Simulation summary

We ran PW91 on ordered W0.75Mo0.25O3 (No. 107) ((001) biaxial strain, ε = -3%) (remark: doubtful: the gap is so narrow that the bands may be inverted) and found that its me* is 0.23 m_0.
We ran rev-vdW-DF2 on SnZnO2 (C2/m) and found that its calculated density is 5.811 g/cc, its mean nearest-neighbour distance is 2.107 Å, its length of lattice vector a is 6.065 Å, its b lattice parameter is 3.508 Å, its c lattice constant is 11.79 Å and its β (conventional cell) is 100.1 degrees.
We ran DFT-PBE on beta-silicon nitride (No. 176) and found that its me* is 0.50 m_0. When Si3N4 (amorphous) is measured, the electron mass is 0.5 m_e (film, approximate value).
When CsRbGe2Cl6 (Pm) is calculated with DFT-r2SCAN, the me* is 1.45 m_0.
When Ti3VB4 (No. 6) ((001) biaxial strain, ε = +1%) is calculated with PET-MAD-S 1.6 (machine-learned potential), the strain energy is 2.470 meV/atom and the average in-plane stress (tensile positive) is 3.943 GPa.
When Cu2PF (R-3m) is calculated with DFT-PBE, the calculated energy gap is 0.00 eV.
We ran MACE-MPA-0 (machine-learned potential) on LaTaO4 (P-4m2) and found that its cell volume per atom is 12.6 A^3/atom. As measured, LaTaO4 (Cmc21) has a volume of 13.63 Å³/atom (diffraction).
When Cd4Se3Te (P3m1) (+1.5% uniaxial strain along [0001]) is calculated with DFT-r2SCAN, the calculated energy gap is 0.48 eV.
We ran DFT-PBE on CoPdF4 (No. 65) ((001) biaxial strain, ε = +1.5%) (remark: doubtful) and found that its density of states within about 0.2 eV of the Fermi energy is 0.521 states/eV per atom, its spin polarization around the Fermi energy is -21.16 % and its strain energy is -22.58 meV/atom.
We ran rev-vdW-DF2 on SnSSe (P-3m1) and found that its cell volume per atom is 24.4 A^3/atom.
When In3Se2S (Cm) is calculated with SCAN, the calculated direct band gap is 0.718 eV.
When tantalum(V) oxide (No. 65) is calculated with DFT-PBE, the reciprocal of the direction-averaged inverse hole effective mass is 2.244 m_0.